{"compound": "YAuO₂", "space_group": "P6₃/mmc, no. 194", "method": "DFT (PBE)", "length of lattice vector a [angstrom]": 3.582, "c-axis length [angstrom]": 12.11, "ρ_calc [g/cc]": 7.843, "average distance from each atom to its closest neighbor [angstrom]": 2.100, "shortest O–neighbor distance in the first coordination shell [angstrom]": 2.035, "longest O–neighbour distance in the first coordination sphere [angstrom]": 2.294}
{"compound": "Ag₃Co₃Sn₂", "space_group": "P4mm, no. 99", "method": "revPBE", "remark": "doubtful: it includes the strain energy of another functional's geometry", "ΔEf [eV/atom]": 0.25}
{"compound": "ordered Sn₀.₁₂₅Si₀.₈₇₅", "space_group": "Amm2, no. 38", "system": "-1% isotropic strain within the (001) plane", "method": "CHGNet 0.3.0 (machine-learned potential)", "average volume per atom [Å³ per atom]": 22.1}
{"compound": "TiVGe₂Si₂", "space_group": "C2, no. 5", "method": "r2SCAN meta-GGA", "D(E) averaged from about 0.2 eV below to about 0.2 eV above EF [states/eV per atom]": 0.332}
{"compound": "ordered CdS₀.₅Se₀.₅", "space_group": "P3m1, no. 156", "method": "DFT (PBEsol)", "electron effective mass [m0]": 0.07}
{"compound": "Sr2HfZrO6", "space_group": "P4/mmm", "method": "DFT-LDA", "remark": "doubtful: it includes the strain energy of another functional's geometry", "ΔEf [eV/atom]": -3.81}
{"compound": "SnCuO₂", "system": "2D sheet, +4.5% in-plane uniaxial strain perpendicular to the shortest lattice vector, other dimensions fixed", "method": "DFT (PBE)", "remark": "doubtful", "E_vac − EF [eV]": 5.20}
{"compound": "Na₂AgCuO₄", "space_group": "Amm2, no. 38", "system": "+1.5% isotropic strain within the (100) plane", "method": "DFT (PBE)", "strain energy per atom [meV per atom]": 1.387, "direction-averaged in-plane stress σip (positive for tension) [GPa]": 1.223}
{"compound": "SnSi3O8", "space_group": "C2/m", "system": "-1% uniaxial strain along [010]", "method": "HSE06@PBE", "calculated band gap [eV]": 5.48}
{"compound": "KV₂O₅", "space_group": "Pmmn, no. 59", "method": "HSE03", "calculated band gap [eV]": 1.03}
{"compound": "SrLaZnSbO₆", "space_group": "F-43m, no. 216", "method": "DFT (PBE)", "electron effective mass [m0]": 0.26}
{"compound": "ordered W₀.₅Mo₀.₅N", "space_group": "P-3m1, no. 164", "system": "[0001], [1-100] shear strain component = +2.25%", "method": "DFT (PBE)", "D(E) averaged from about 0.2 eV below to about 0.2 eV above EF [states/eV per atom]": 0.456, "avg. Fermi velocity vF [10⁵ m/s]": 7.124, "strain energy per atom [meV per atom]": 4.455, "shear stress τ [GPa]": 6.196}
{"compound": "MnPS3", "system": "sheet", "method": "DFT (PBE)", "remark": "not the ground state", "CBM depth below vacuum [eV]": 5.18}
{"compound": "AgAlPCl", "space_group": "R3m, no. 160", "method": "MACE-MPA-0 (machine-learned potential)", "remark": "doubtful: it includes the strain energy of another functional's geometry", "ΔEf [eV/atom]": -0.38}
{"compound": "Ag₂TaSbO₆", "space_group": "R-3, no. 148", "method": "DFT (PBEsol)", "calculated band gap [eV]": 1.48}
{"compound": "GaBNP", "space_group": "P3m1, no. 156", "method": "DFT (PBE)", "lowest zone-center optical phonon frequency (negative if imaginary) [cm⁻¹]": 158.9}
{"compound": "WSeTe", "system": "2D sheet, ε_biax = +2.4% in plane", "method": "DFT (PBEsol)", "CBM depth below vacuum [eV]": 3.90}
{"compound": "ordered AlP₀.₅As₀.₅", "space_group": "R3m, no. 160", "system": "using the Ga₂PAs cell parameters", "method": "GFN1-xTB (tight binding)", "remark": "without LO-TO splitting", "highest phonon wavenumber at q = 0 (without LO–TO splitting) [cm⁻¹]": 343}
{"compound": "TiMoN₂", "space_group": "P6₃/mmc, no. 194", "system": "-1% isotropic strain within the (0001) plane", "method": "DFT-LDA", "lattice strain perpendicular to the (0001) planes [%]": 0.469}
{"compound": "orthorhombic tridymite (SiO₂)", "space_group": "C222₁, no. 20", "system": "+1% isotropic strain within the (001) plane", "experiment": "unstrained SiO2 (C2221): volume = 15.08 Å³/atom (diffraction)", "method": "PET-MAD-S 1.6 (machine-learned potential)", "average volume per atom [Å³ per atom]": 15.1}
{"compound": "MgSn₃O₄", "space_group": "Amm2, no. 38", "method": "r2SCAN meta-GGA", "remark": "doubtful: the cells may differ in a second way, such as a distortion that only some of them made, so their differences needn't come from the stated change", "average volume per atom [Å³ per atom]": 16.1}
{"compound": "MgSe", "space_group": "F-43m", "system": "on the lattice of MgS", "experiment": "unstrained MgSe (zinc blende, F-43m): band gap = 4.05 eV (300 K)", "method": "r2SCAN+D4", "calculated band gap [eV]": 3.71}
{"compound": "LaLiH2F2", "space_group": "R3m", "method": "PW91", "calculated smallest direct gap [eV]": 2.715}
{"compound": "Mg2Cd2CaZnS6", "space_group": "Cm", "method": "HSE06@PBE", "calculated smallest direct gap [eV]": 3.095}
{"compound": "Al₂TaNbO₈", "space_group": "Cm, no. 8", "system": "(001) biaxial strain, ε∥ = +1.5%, ε⊥ = 0", "method": "DFT (PBE)", "strain energy per atom [meV per atom]": 6.555, "direction-averaged in-plane stress σip (positive for tension) [GPa]": 6.000}
{"compound": "CoPd", "space_group": "P-6m2, no. 187", "system": "+2.4% strain applied along the [11-20] axis", "experiment": "unstrained CoPd (phase not stated): ordered moment = 2 μB (for Co, neutron diffraction)", "method": "DFT (PBEsol)", "D(E) averaged from about 0.2 eV below to about 0.2 eV above EF [states/eV per atom]": 1.048, "avg. Fermi velocity vF [10⁵ m/s]": 3.239, "spin polarisation in the vicinity of the Fermi level [%]": -73.81, "maximum local spin moment [μB]": 1.919, "strain energy per atom [meV per atom]": 4.950, "applied uniaxial stress (σ > 0 for tension) [GPa]": 4.939}
{"compound": "Ta₂WSi₆", "space_group": "C222, no. 21", "method": "r2SCAN meta-GGA", "D(E) averaged from about 0.2 eV below to about 0.2 eV above EF [states/eV per atom]": 0.251}
{"compound": "AgBiO₂", "space_group": "C2/c, no. 15", "system": "using the NaBiO₂ cell parameters", "method": "revPBE", "calculated smallest direct gap [eV]": 0.814}
{"compound": "FeGe₂", "space_group": "Fmmm, no. 69", "method": "r2SCAN+rVV10", "total magnetic moment per atom [μB per atom]": 0.00}
{"compound": "TaWS₄", "system": "2D sheet", "method": "DFT (PBEsol)", "D(E) averaged from about 0.2 eV below to about 0.2 eV above EF [states/eV per atom]": 0.409}
{"compound": "TaNiSi", "space_group": "F-43m, no. 216", "method": "DFT (PBEsol)", "lowest zone-center optical phonon frequency (negative if imaginary) [cm⁻¹]": 239.1}
{"compound": "Al₂B₂N₃Sb", "space_group": "P3m1, no. 156", "method": "PBE+D3(BJ)", "D(E) averaged from about 0.2 eV below to about 0.2 eV above EF [states/eV per atom]": 0.091}